Calculated properties

When CdHgSSe in P3m1 is calculated with LAK (remark: doubtful: it includes the strain energy of another functional's geometry), the formation energy is -0.46 eV per atom.
We ran r2SCAN meta-GGA on Ag substituting for Cd (site 2 of 4) in Cd4Zn4S3Se5 in P3m1 (25% Ag) and found that its lattice constant a is 4.039 Å, its lattice constant c is 27.26 Å, its mean distance from the doped site to its 4 nearest neighbours is 2.555 Å and its change in volume per atom is -1.563 %.
We ran HSE06 hybrid DFT on Ca3In2Mg3 in P-62m (remark: doubtful: it includes the strain energy of another functional's geometry) and found that its formation energy is -0.22 eV per atom.
When a Pb_Sn center in stannite copper manganese tin selenide (1-in-4 replacement) is calculated with DFT (PBEsol), the substitution energy is 0.35 eV.
We ran DFT (PBEsol) on C4Sc2Ta3 in C2/m and found that its density of states within about 0.2 eV of the Fermi level is 0.315 states/eV per atom, its shear modulus (Hill average) is 148.9 GPa, its Young's modulus (Hill average) is 363.5 GPa, its Poisson's ratio (Hill average) is 0.220, its longitudinal speed of sound in a polycrystal is 6.436 km/s and its transverse speed of sound in a polycrystal is 3.854 km/s.
When a sheet of SnMoS3Se in C2/m (1 layer) is calculated with v2-sregTM, the calculated band gap is 0.00 eV.
We ran r2SCAN meta-GGA on La4SrTe5 in I4/mmm and found that its formation energy is -1.87 eV per atom.
We ran DFT (PBEsol) on the (110) surface plane of FMg2N in I41/amd (thickness t = 8.9 Å) and found that its ionization energy is 4.12 eV.
When a neutral V_Ti center in Ba3MnO9Ti2 in P-3m1 (30 atoms per supercell) is calculated with r2SCAN+rVV10 (remark: doubtful: the moment doesn't fit the electron count, so bands are partly filled on this k-mesh), the net spin moment of the cell is 6.367 μB and the largest spin moment on one atom is 2.549 μB.
When Au3FePt2 in Cm is calculated with SCAN+rVV10, the magnetic moment is 0.62 μB per atom.
When the (101) surface plane of rubidium hexachlorotellurate (Rb2TeCl6) in I4/m (thickness t = 17.7 Å) is calculated with PET-MAD-S 1.6+D3(BJ) (machine-learned potential), the surface energy is 0.16 J/m².
When the (11-20) surface plane of sodium diselenide (NaSe) in P63/mmc (thickness t = 4.7 Å) is calculated with HISS, the calculated smallest direct gap is 2.584 eV.
When the (001) surface of Ir2Rh in Immm (12.1 Å film) is calculated with r2SCAN meta-GGA, the mean distance to the nearest neighbour is 2.623 Å, the distance between the film's outermost nuclei is 10.54 Å and the shortest distance between two atoms is 2.576 Å.
When Mn substituting for Cu (site 2 of 2) in Cu3PSe4 in Pmn21 (1 in 12) is calculated with r2SCAN+rVV10 (remark: doubtful: it includes the strain energy of another functional's geometry), the substitution energy is -0.28 eV.
In the lab, undoped LaNbO4 (monoclinic fergusonite, C2/c) shows a band gap of 4.35 eV (powder, UV-vis diffuse reflectance). We ran CAM-B3LYP on an Au_Nb center in fergusonite lanthanum niobate in C2/c (1-in-4 replacement) and found that its calculated widest gap near the Fermi level is 6.213 eV and its calculated gap between filled and empty levels is 6.213 eV.
When a (010) film of MgPd3P (about 8 Å thick (on the ordered crystal's own axes), with Hg for the outermost Mg) is calculated with HSE06 hybrid DFT, the density of states within about 0.2 eV of the Fermi level is 0.401 states/eV per atom.
When TaNbInC in P-6m2 is calculated with r2SCAN+D3(BJ)+SOC, the density of states within about 0.4 eV of the Fermi level is 0.395 states/eV per atom.
When Ag3GaIn2Se6 in C2/m is calculated with DFT (PBEsol), the mean distance from In to its 6 nearest neighbours is 2.779 Å and the mean distance from Ga to its 6 nearest neighbours is 2.655 Å.
When a neutral Ir_Pt center (next to 6 Ir, 2 Pt and 4 Ti) in Ir3Pt3Ti2 in Pmmm (32 atoms per supercell) is calculated with r2SCAN+SOC, the density of states within about 0.4 eV of the Fermi level is 0.445 states/eV per atom.
When the (10-11) surface plane of Cr8Ru5 in R-3m (thickness t = 3.9 Å) is calculated with r2SCAN meta-GGA, the surface energy is 3.09 J/m².
When O6Pb2RuTa in R-3 is calculated with DFT (PBEsol), the formation energy is -1.68 eV per atom.
We ran HSE06 hybrid DFT on a thin (110)-oriented layer of B4CO4 (roughly 12 angstroms thick, using the ordered phase's crystallographic axes, outermost oxygen atoms replaced by selenium) and found that its ionization energy is 5.95 eV.
We ran DFT (PBEsol) on C4GaHf8InTe2 in Imm2 and found that its density of states within about 0.4 eV of the Fermi level is 0.259 states/eV per atom and its energy of mixing from Hf4GaC2Te and Hf4InC2Te in the P-6m2 structure is 5.609 meV/atom.
When BaMgSr2 in P4mm is calculated with r2SCAN meta-GGA, the density of states within about 0.4 eV of the Fermi level is 1.130 states/eV per atom.